DFT results

Compound & Symmetry & System & Functional & Remark & Result & experiment \\
\hline
Na$_{3}$Ag$_{3}$Sb$_{2}$ & R$\bar{3}$m, #166 & - & MACE-MPA-0 (machine-learned potential) & - & elastic modulus C$_{44}$ 13.18 GPa; Hill-averaged Poisson ratio 0.307; v$_{L}$ (polycrystal) 3.063 km/s; transverse acoustic velocity v$_{T}$ in polycrystalline form 1.616 km/s; Θ$_{D}$ (elastic) 179.8 K & - \\
ordered SnS$_{1.5}$Se$_{0.5}$ & Ima2, #46 & -3% biaxial strain in the (001) plane, other dimensions held & HSE06 hybrid DFT & - & calculated band gap 1.33 eV & - \\
Sc2Se & P4/nmm & - & r2SCAN meta-GGA & - & electronic density of states near the Fermi level (within about 0.2 eV) 0.754 states/eV per atom & - \\
Y$_{3}$Hg$_{2}$Ga & P4/mmm, #123 & - & GGA-PBEsol & - & lowest Γ-point phonon frequency excluding acoustic modes (imaginary reported as negative) 50.29 cm^-1 & - \\
Sc2O3 & C2/m & - & r2SCAN meta-GGA & - & static k value 18.8 & Sc2O3 (bixbyite, Ia-3): static permittivity 14 \\
PdNiP & P$\bar{6}$2m, #189 & - & rMS-RPBEl & - & formation energy -0.46 eV per atom & - \\
B$_{3}$PAsSb & P3m1, #156 & -1.5% biaxial strain in the (0001) plane & GGA-PBEsol & without LO-TO splitting & maximum zone-center phonon frequency (no LO-TO splitting) 788 cm^-1 & - \\
RbNaZnS$_{2}$ & C2/c, #15 & - & GGA-PBEsol & - & lowest Γ-point phonon frequency excluding acoustic modes (imaginary reported as negative) 41.92 cm^-1; one-third of the trace of the high-frequency dielectric tensor 4.115; long-wavelength refractive index n$_{∞}$ averaged over polarisation directions 2.029 & - \\
YCuSnS3 & P21/m, monoclinic & - & r2SCAN meta-GGA & - & electron effective mass m* 0.85 mₑ & - \\
Ca$_{6}$S$_{5}$ & C2/m, #12 & - & GGA-PBEsol & - & atomic volume 24.2 Å³ per atom & - \\
orthorhombic CdP$_{2}$ & - & - & r2SCAN+D3(BJ)-ATM & - & atomic volume 23.1 Å³ per atom & volume 23.07 Å³/atom (diffraction) \\
L21 MnCo$_{2}$Al & - & +0.8% biaxial strain in the (001) plane & HSE12s & doubtful & atomic volume 14.4 Å³ per atom & - \\
wurtzite-derived Mg$_{2}$SbN$_{3}$ & - & - & r2SCAN meta-GGA & doubtful: two programs disagree under PBEsol & formation energy -0.53 eV per atom & - \\
ordered MgSn$_{0.5}$Ge$_{0.5}$O$_{3}$ & R3, #146 & - & r2SCAN meta-GGA & - & atomic volume 10.5 Å³ per atom & - \\
ZnGa2SiN4 & I-42m & - & r2SCAN meta-GGA & without LO-TO splitting & maximum zone-center phonon frequency (no LO-TO splitting) 813 cm^-1 & - \\
Mg$_{6}$SO$_{3}$Se$_{2}$ & P1, #1 & +2% biaxial strain in the (100) plane & DD-RSH-CAM & - & calculated band gap 3.43 eV & - \\
Na$_{2}$AuCuSe$_{2}$ & C2/m, #12 & - & SevenNet-0 (machine-learned potential) & - & atomic volume 26.1 Å³ per atom & - \\
AuInSe2 & R-3m & - & GGA-PBEsol & - & atomic volume 27.2 Å³ per atom & - \\
Pd2P & Fm-3m & on the lattice of Cu2P & r2SCAN meta-GGA & - & electronic density of states near the Fermi level (within about 0.2 eV) 0.563 states/eV per atom; avg. Fermi velocity v$_{F}$ 6.760 10⁵ m/s & - \\
Sn$_{3}$Pb$_{5}$O$_{12}$ & P1, #1 & - & MACE-MPA-0 (machine-learned potential) & - & atomic volume 15.6 Å³ per atom & - \\
BaSrCa2Sb2O & I4mm & -3.6% biaxial strain in the (001) plane & SevenNet-0 (machine-learned potential) & - & strain-induced change in total energy 16.69 meV atom⁻¹; average in-plane normal stress (+ tensile, − compressive) -2.623 GPa & - \\
CaCuB & P-6m2 & - & HSE06 hybrid DFT & doubtful: it includes the strain energy of another functional's geometry & formation energy 0.29 eV per atom & - \\
IrNiSi$_{4}$ & P4/mmm, #123 & - & HSE06 hybrid DFT & without LO-TO splitting & maximum zone-center phonon frequency (no LO-TO splitting) 436 cm^-1 & - \\
Al2CS & P-4m2 & +4.5% shear strain between [001] and [110] & MS2 & - & calculated band gap 0.60 eV & - \\
RbCdInBr$_{6}$ & P312, #149 & - & GGA-PBEsol & - & formation energy -1.20 eV per atom & - \\
CaAg$_{2}$In & Fm$\bar{3}$m, #225 & - & r2SCAN+SOC & doubtful & avg. Fermi velocity v$_{F}$ 8.181 10⁵ m/s & - \\
TiMo$_{2}$NbC$_{4}$ & Pmm2, #25 & - & GGA-PBEsol & without LO-TO splitting & maximum zone-center phonon frequency (no LO-TO splitting) 677 cm^-1 & - \\
Ti$_{3}$S$_{2}$Se$_{4}$ & P3m1, #156 & +1% biaxial strain in the (0001) plane & r2SCAN+D3(BJ) & - & atomic volume 21.2 Å³ per atom & - \\
K$_{2}$CdSnCl$_{6}$ & R$\bar{3}$, #148 & - & HISS+SOC & - & electron effective mass m* 0.46 mₑ & - \\
Ba$_{2}$SrZn & P4/mmm, #123 & - & PET-MAD-S 1.6 (machine-learned potential) & - & atomic volume 46.3 Å³ per atom & - \\
BeZn$_{2}$SeTe$_{2}$ & P6$_{3}$mc, #186 & - & PBE0 & - & calculated direct band gap 2.451 eV & - \\
YbNi$_{2}$Si$_{2}$ & I4/mmm, #139 & +0.75% biaxial strain in the (100) plane & GGA-PBEsol & without LO-TO splitting & maximum zone-center phonon frequency (no LO-TO splitting) 384 cm^-1 & - \\